Calculated properties

HSE06 gives rhombohedral YTl2InCl6 (space group R3, #146) a theoretical bandgap energy of 4.5 eV.
HSE06 predicts that hexagonal YAgZn (space group P-6m2, #187) has a DOS within ~0.4 eV of E_F of 0.580 states/eV per atom.
HSE06+D3(BJ) predicts that orthorhombic ordered Si0.75Ge0.25SSe (space group Imm2, #44) has a theoretical bandgap energy of 2.3 eV.
r²SCAN predicts that cubic PtAu3Al8 (space group Pm-3m, #221) has a ρ of 7.739 g/cm^3, an average nearest-neighbor distance of 2.560 angstrom, an a-axis length of 5.990 angstrom, a mean separation ⟨d⟩ between gold and its 8 closest neighbors of 2.612 angstrom and a mean separation ⟨d⟩ between platinum and its 8 closest neighbors of 2.542 angstrom.
HSE06 gives trigonal Sn4Si3C (space group P3m1, #156) a DOS within ~0.2 eV of E_F of 0.070 states/eV per atom.
MACE-MPA-0 (machine-learned potential) predicts that A15 V3Ga has a lowest zone-center optical phonon frequency (negative if imaginary) of -69.08 cm-1.
HSE06 gives orthorhombic TaNb2WP4 (space group Pmm2, #25) a DOS within ~0.2 eV of E_F of 0.328 states/eV per atom.
LDA gives half-Heusler HfPtGe a theoretical bandgap energy of 1.1 eV.
r²SCAN gives tetragonal YMoSi (space group P4/nmm, #129) a net magnetic moment μ of 0.1 Bohr magnetons per atom.
HSE06 predicts that tetragonal Sc4CS3 (space group I4/mmm, #139) has a formation enthalpy of -1.8 eV atom⁻¹.
r2SCAN+SOC predicts that monoclinic La6SbAs3Se2 (space group C2, #5) has a DOS within ~0.4 eV of E_F of 0.352 states/eV per atom.
GGA-PBEsol predicts that tetragonal Zr2TiCu (space group P4/mmm, #123) (+3% biaxial strain in the (100) plane) has a DOS within ~0.2 eV of E_F of 0.815 states/eV per atom, a mean Fermi speed of 2.770 10⁵ m/s, a strain energy per atom of 19.50 meV atom⁻¹ and a mean in-plane stress σ_∥ (positive = tensile) of 5.536 GPa.
GGA-PBEsol gives Cd2BiSbO6 (space group R-3) (on the lattice of Zn2BiSbO6) a static dielectric constant of 22.
HSE06 gives Ca3AgIn2 (space group P4/mmm) a formation enthalpy of -0.4 eV atom⁻¹.
r²SCAN gives trigonal ordered In0.5Al0.5N (space group P3m1, #156) (at 4 GPa) a lowest zone-center optical phonon frequency (negative if imaginary) of 148.9 cm-1, an orientation-averaged phonon thermal conductivity at 300 K of 101.6 W m⁻¹ K⁻¹, a phonon thermal conductivity perpendicular to the c-axis at 300 K of 111.4 W m⁻¹ K⁻¹, a phonon thermal conductivity along the c-axis at 300 K of 82.11 W m⁻¹ K⁻¹ and an orientation-averaged phonon thermal conductivity at 300 K for isotopically pure material of 102.8 W m⁻¹ K⁻¹.
r2SCAN+rVV10 gives monoclinic HfSn4S10 (space group C2/m, #12) a m_h* (harmonic average over directions) of 0.678 m₀.
When TiN (Fm-3m) is measured, the band gap is 0 eV (rock-salt (B1), a metal, no gap). HSEsol predicts that TiN has a theoretical bandgap energy of 0.0 eV.
PET-MAD-S 1.6 (machine-learned potential) predicts that rhombohedral GaSbAs2 (space group R-3m, #166) (remark: without LO-TO splitting) has a maximum zone-center phonon frequency (no LO-TO splitting) of 170 cm-1.
Experimentally, AgTlTe (Pnma) has a volume of 27.63 Å³/atom (diffraction). r²SCAN predicts that tetragonal AgTlTe (space group P4/nmm, #129) has an atomic volume of 30 A^3/atom.
LDA predicts that monoclinic K2SrCd2S4 (space group C2/m, #12) (remark: doubtful: it includes the strain energy of another functional's geometry) has a formation enthalpy of -1.2 eV atom⁻¹.
r²SCAN predicts that tetragonal ordered K0.5Rb0.5NaSe (space group P4mm, #99) has an orientation-averaged phonon thermal conductivity at 300 K of 1.287 W m⁻¹ K⁻¹, a phonon thermal conductivity perpendicular to the c-axis at 300 K of 1.460 W m⁻¹ K⁻¹, a phonon thermal conductivity along the c-axis at 300 K of 0.941 W m⁻¹ K⁻¹ and an orientation-averaged phonon thermal conductivity at 300 K for isotopically pure material of 1.294 W m⁻¹ K⁻¹.
HSE06 predicts that tetragonal Sc2PN (space group P4/mmm, #123) (at 3 GPa) has a lowest zone-center optical phonon frequency (negative if imaginary) of -191.9 cm-1.
PET-OMat-S (machine-learned potential) gives tetragonal Hf4W (space group I4/m, #87) (remark: without LO-TO splitting) a maximum zone-center phonon frequency (no LO-TO splitting) of 138 cm-1.
PET-MAD-S 1.6 (machine-learned potential) gives ScNb5 (space group Cmmm) a formation enthalpy of 0.1 eV atom⁻¹.